Calculated properties

Calculations on Ge3Si7 (space group Imm2) (-0.5% uniaxial strain along [010]) with HSE06 yield a computed minimum direct band gap of 0.988 eV, an elastic strain energy of 0.271 meV per atom and a uniaxial stress (+ tensile, − compressive) of -0.836 GPa.

Calculations on Au (space group Fm-3m) (+0.75% uniaxial strain along [111]) with MS0 yield a cell volume per atom of 16.8 A^3/atom. In the lab, unstrained Au (Fm-3m) shows a volume of 16.96 Å³/atom (diffraction).

Calculations on cadmium mercury zinc sulfide (CdHg3ZnS5) (space group R3m) (1 GPa) with PBEsol (remark: without LO-TO splitting) yield a highest phonon wavenumber at q = 0 (without LO–TO splitting) of 324 cm⁻¹.

With HSE06, we obtain for In2Al3As4Sb (space group Cm) a formation enthalpy of -0.45 eV per atom.

With MACE-MPA-0 (machine-learned potential), we obtain for hafnium zirconium titanium oxide (HfZr2TiO8) (space group Cmm2) a formation enthalpy of -3.44 eV per atom.

Calculations on lithium aluminum gallium iodide (Li2AlGaI8) (space group C2) (under uniaxial strain of -0.75% in the [001] direction) with SevenNet-l3i5 (machine-learned potential) yield an elastic strain energy of 0.036 meV per atom and a uniaxial stress (+ tensile, − compressive) of -0.035 GPa.

Calculations on FrMnBr2Cl (space group Cmcm) with PBEsol (remark: not the ground state; doubtful) yield a reciprocal of the direction-averaged inverse hole effective mass of 1.094 mₑ.

With r²SCAN, we obtain for Ga4Al2P3As3 (space group P-4m2) (+4.5% uniaxial strain along [100]) a lattice parameter c of 16.34 Å, a crystal density of 4.084 g/cm³, an average nearest-neighbour interatomic distance of 2.408 Å, a shortest As–neighbor distance in the first coordination shell of 2.437 Å, a longest As bond length in the first coordination shell of 2.476 Å and an average lateral strain of -1.036 %.

Calculations on TiNbGe2As2 (space group P4mm) with rev-vdW-DF2 yield a cell volume per atom of 17.2 A^3/atom.

With AM05+SOC, we obtain for intermetallic MgAgSn (space group F-43m) a cell volume per atom of 22.3 A^3/atom.

Calculations on Na2Sc2S3Te (space group C2) (keeping the Na2Al2S3Te lattice) with PBEsol yield a lowest optical-branch frequency at the BZ center (negative for an imaginary mode) of 55.32 cm⁻¹, an average electronic part of the relative permittivity of 5.403 and an orientationally averaged refractive index in the long-wavelength limit of 2.325.

With r²SCAN, we obtain for intermetallic Ta4Pd5Pt (space group Cmmm) a crystal density of 15.18 g/cm³, an average nearest-neighbour interatomic distance of 2.785 Å, a lattice constant a of 4.000 Å, a b of 19.90 Å, a lattice parameter c of 3.988 Å and a Pd–neighbour distance averaged over the 12 closest atoms of 2.823 Å.

With MACE-MPA-0 (machine-learned potential), we obtain for Gd2Si2O7 (space group C2/m) an isotropic shear modulus μ (Hill approximation) of 54.26 GPa, a Young's modulus E in the Hill approximation of 143.4 GPa, a Poisson's ratio (Hill) of 0.321, a polycrystalline longitudinal elastic wave velocity v_l of 6.246 km s⁻¹, a polycrystalline transverse sound velocity of 3.206 km s⁻¹ and an elastic Debye temperature θ_D of 445.7 K.

With PBEsol, we obtain for copper aluminum selenide (CuAl2Se4) (space group P-42m) a formation enthalpy of -0.59 eV per atom.

With PET-OMAD-S (machine-learned potential), we obtain for V2AlC (space group R-3m) an elastic Debye temperature θ_D of 565.0 K. In experiments on V2AlC (P63/mmc), the Debye temperature is 696 K (polycrystal, from elastic constants, ultrasonic speeds of sound).

Calculations on Ba2CrVSO5 (space group I4mm) with r²SCAN (remark: not the ground state) yield a computed band-gap energy of 0.45 eV.